Simulation summary

Crystal, Space group, System, Method, Remark, Result, measured
fcc nickel monohydride, -, "(110)-oriented surface, 15.8 Å film", PBE, -, surface energy 1.6 J/m2, -
r-BN, R3m, "sheet, 1 layer", HSE06@PBE, -, calculated smallest direct gap 6.136 eV, "BN (hexagonal (h-BN), P63/mmc): smallest direct gap = 6.45 eV (film, doped, 300 K, photocurrent excitation spectroscopy)"
Si4C, R3m, "(11-20)-oriented surface, 5.2 Å film", PBEsol, -, work function 4.7 eV, -
vanadium monoboride (VB), Fm-3m, -, PET-OMat-S (machine-learned potential), -, volume 10 Å³/atom, "VB (Cmcm): volume = 9.16 Å³/atom (295 K, diffraction)"
Ba2HfTaO6, P4/mmm, -, MACE-MPA-0 (machine-learned potential), -, bulk modulus 156 GPa, -
PbZrBr6, P312, "2D sheet, 3 layers", LDA, -, ionization energy 7.1 eV, -
fluorite-type Al2Cu, -, "(110)-oriented surface, 12.2 Å film", MACE-MPA-0 (machine-learned potential), -, surface energy 1.1 J/m2, -
Mg2ZnCl6, C2/m, -, PBE+D3(BJ), -, volume 22 Å³/atom, -
HfSnS4, P3m1, -, PBE+D3(BJ), -, lattice constant a 3.635 Å; lattice constant c 11.67 Å, -
InGaSe2, P3m1, -, PBE+D3(BJ), -, hole mass (harmonic mean over directions) 0.126 m_e, -
C14 HfAl2, P63/mmc, "neutral Hf vacancy, 36-atom cell, Hf-rich", LDA, doubtful: it includes the strain energy of another functional's geometry, defect formation energy 3.0 eV, -
calcium metatantalate (CaTa2O6), P42/mnm, "(100)-oriented surface, 4.9 Å film", PBE, -, mean distance to the nearest neighbour 1.923 Å; distance between the film's outermost nuclei 4.768 Å; shortest distance between two atoms 1.822 Å, -
B2 RuTi, -, "(110)-oriented surface, 8.7 Å film", r²SCAN, doubtful: it includes the strain energy of another functional's geometry, surface energy 2.8 J/m2, -
TiSn3S7Se, -, "neutral Se-on-S antisite (site 3 of 5) in a sheet, 36-atom cell", PBE, -, ionization energy 6.4 eV, -
MgInAlO4, R3m, "neutral aluminum interstitial (Al_{i}), 28-atom cell, from the pure elements", MACE-MPA-0+D3(BJ) (machine-learned potential), -, defect formation energy 3.8 eV, -
TiNb2TaC4, P2/m, "neutral Ti-on-Ta antisite, 32-atom cell, from the pure elements", optB86b-vdW, doubtful: it includes the strain energy of another functional's geometry, defect formation energy -0.6 eV, -